Simulation summary

Calculations on argutite (GeO2) with CHGNet 0.3.0 (machine-learned potential) yield a volume of 9.7 Å³ per atom. In the lab, it shows a volume of 9.26 Å³/atom (diffraction).
Calculations on orthorhombic BCr (+1.6% biaxial strain in the (001) plane) with DFT-PBEsol yield a density of states within about 0.2 eV of the Fermi level of 0.705 states/eV per atom, a mean Fermi velocity of 3.281 10⁵ m/s, an energy relative to the unstrained cell of 8.420 meV/atom and a mean in-plane stress, positive in tension of 10.10 GPa.
With DFT-PBEsol, we obtain for BaSi2 (P6/mmm, No. 191) an elastic constant C13 of 32.98 GPa, an elastic constant C33 of 98.89 GPa, an elastic constant C44 of 49.55 GPa, a Poisson's ratio (Hill average) of 0.279, a longitudinal speed of sound in a polycrystal of 4.652 km/s and a transverse speed of sound in a polycrystal of 2.574 km/s. In the lab, BaSi2 (Pnma) shows a longitudinal speed of sound of 4.1 km/s (measured sound velocity).
Calculations on AgAlSSe (R3m, No. 160) (+3% biaxial strain in the (0001) plane) with DFT-PBE yield a volume of 25.0 Å³ per atom.
With DFT-PBEsol, we obtain for Ga5P4As (Cm) a theoretical smallest direct gap of 1.488 eV. Measurements on GaP0.8As0.2 (alloy, F-43m) find a smallest direct gap of 2.44 eV (polycrystal, 1e+17 carriers per cm³, 300 K, electroreflectance).
Calculations on P2SrZn2 (P-3m1, No. 164) with DFT-PBEsol (remark: without LO-TO splitting) yield a highest zone-center phonon frequency of 299 cm⁻¹. Experiment gives P2SrZn2 (P-3m1) a highest zone-centre phonon of 313 cm⁻¹ (film, Raman).
With rev-vdW-DF2, we obtain for filled skutterudite LaP12Ru4 (+1% uniaxial strain along [001]) a density of states within about 0.4 eV of the Fermi level of 0.211 states/eV per atom.
With GW (G0W0 from PBE), we obtain for Al2InN3 (P3m1, No. 156) a theoretical smallest direct gap of 2.252 eV.
Calculations on spinel Al2CdO4 (+0.8% uniaxial strain along [001]) with DFT-PBEsol yield a static dielectric constant of 9.4.
Calculations on a sheet of ordered ZrS1.25Se0.75 (+0.8% biaxial strain in its plane) with GFN1-xTB (tight binding) (remark: doubtful) yield a mean electron effective mass of 1.30 electron masses.
Calculations on ordered Cd0.125Zn0.875S (P3m1, No. 156) (+3.6% shear strain between [0001] and [1-100]) with DFT-PBE (remark: without LO-TO splitting) yield a highest zone-center phonon frequency of 330 cm⁻¹.
With DFT-PBE, we obtain for CuGaIn4S8 (F-43m, No. 216) (-1% biaxial strain in the (111) plane) a volume of 21.6 Å³ per atom.
With DFT-r2SCAN, we obtain for Al2SiO5 (C2/c) a theoretical band gap of 6.90 eV. Experimentally, Al2SiO5 (Pnma) has a band gap of 9.1 eV (single crystal, XPS valence edge plus core-level electron energy loss onset).
With rev-vdW-DF2, we obtain for MnPSe3 (R-3, No. 148) (at 4 GPa) a volume of 20.6 Å³ per atom.
Calculations on ScGaN2 (P4/mmm) (+1.6% uniaxial strain along [110], other dimensions held) with optB88-vdW yield an energy relative to the unstrained cell of 2.624 meV/atom and a uniaxial stress, positive in tension of 5.061 GPa.
Calculations on Al3B5Si (Amm2, No. 38) with r2SCAN+D3(BJ) yield a density of states within about 0.2 eV of the Fermi level of 0.171 states/eV per atom.